Calculated properties

According to GGA-PBEsol, Fe$_{3}$Pt$_{2}$ [#139] has a magnetic moment of 1.7 μB per atom.
According to DFT-LDA, Nb$_{3}$MoCo$_{8}$ [#115] has a magnetic moment of 0.0 μB per atom.
At the SCAN level, CoBC [#187] (at 1.5 GPa) shows a magnetic moment of 0.6 μB per atom.
According to GGA-PBE, LaGdO$_{3}$ [#156] (-2% biaxial strain in the (0001) plane) has a magnetic moment of 1.4 μB per atom.
At the PW91 level, Mn$_{3}$Pt$_{3}$Ni$_{2}$ [#99] (remark: not the ground state) shows a magnetic moment of 1.5 μB per atom.
According to DFT-LDA, Fe$_{3}$CoMnNi [#99] has a magnetic moment of 0.6 μB per atom.
According to PBE+U, a freestanding sheet of Cr$_{3}$CoS$_{4}$Br$_{4}$ has a magnetic moment of 0.9 μB per atom.
At the PBE+U level, Cs$_{4}$K$_{2}$Co$_{2}$O$_{5}$ [#12] shows a magnetic moment of 0.0 μB per atom.
According to AM05, VNbO4 [I-4m2] has a magnetic moment of 0.3 μB per atom.
At the PBE+U level, CaLuCrO$_{4}$ [#63] shows a magnetic moment of 0.0 μB per atom.
According to GGA-PBEsol, Fe$_{2}$Pt$_{3}$PdNi$_{2}$ [#25] has a magnetic moment of 1.1 μB per atom.
At the PBE+U level, KCo$_{3}$Al$_{8}$O$_{17}$ [#160] shows a magnetic moment of 0.0 μB per atom.
According to DFT-LDA, CuIn$_{2}$Al$_{3}$O$_{8}$ [#8] has a magnetic moment of 0.0 μB per atom.
According to GGA-PBE, FeSb [#63] (+1% biaxial strain in the (001) plane) has a magnetic moment of 0.0 μB per atom.
At the GGA-PBE level, CoAg [#156] shows a magnetic moment of 0.8 μB per atom.
At the DFT-LDA level, CrS2 [P-3m1] (-2.4% uniaxial strain along [1-100]) shows a magnetic moment of 0.7 μB per atom.
According to revTPSS, Fe2Pt3Ni3 [P4mm] has a magnetic moment of 1.2 μB per atom.
In experiments on MnPt3 (Cu3Au type, Pm-3m) at ambient pressure, the saturation moment per atom is 1.03 μB (77 K). At the GGA-PBE level, Cu3Au-type MnPt$_{3}$ (at 1.5 GPa) shows a magnetic moment of 1.1 μB per atom.
According to GGA-PBEsol, a sheet of CrTe2 (-0.8% uniaxial strain along a shortest lattice vector) has a magnetic moment of 0.8 μB per atom.
At the GGA-PBEsol level, KCrS$_{2}$ [#166] (-3.6% biaxial strain in the (0001) plane) shows a magnetic moment of 0.8 μB per atom.
In experiments on VFeO3 (phase not stated), the saturation moment per atom is 0.03 μB (4.2 K, at 11 kG, weak net moment, vibrating coil magnetometer). At the RPBE level, VFeO$_{3}$ [#155] shows a magnetic moment of 1.0 μB per atom.
At the GGA-PBEsol level, rutile VO$_{2}$ [#136] (-1% uniaxial strain along [001]) shows a magnetic moment of 0.3 μB per atom.
At the GGA-PBEsol level, Fe2InO4 [R-3m] (-3% biaxial strain in the (0001) plane) shows a magnetic moment of 1.3 μB per atom.
At the r²SCAN level, Fe$_{6}$SiO$_{8}$ [#186] shows a magnetic moment of 0.0 μB per atom.
At the r²SCAN level, AgFeTiO$_{4}$ [#74] shows a magnetic moment of 0.0 μB per atom.
According to GGA-PBE, MnSe [P63/mmc] (on the lattice of MnTe) has a magnetic moment of 2.3 μB per atom.
At the GGA-PBEsol level, Cr$_{4}$MnFeB$_{4}$ [#83] (-0.75% uniaxial strain along [001]) shows a magnetic moment of 0.3 μB per atom.
According to r²SCAN, rock-salt VO (on the lattice of VN) has a magnetic moment of 1.2 μB per atom.
According to r²SCAN, NaSbMn$_{2}$O$_{6}$ [#99] has a magnetic moment of 0.6 μB per atom.
At the GGA-PBE level, Co$_{6}$NiAg$_{6}$Si$_{2}$ [#227] shows a magnetic moment of 0.0 μB per atom.
In the lab, EuZnGe (hexagonal ZrBeSi-type, P63/mmc) shows a saturation moment per atom of 2.333 μB (single crystal, in a saturating field, 1.8 K, SQUID magnetometry). At the r2SCAN+D3(BJ) level, EuZnGe [#71] shows a magnetic moment of 2.3 μB per atom.
According to DFT-LDA, MnPtCoNi5 [Pmmm] has a magnetic moment of 0.9 μB per atom.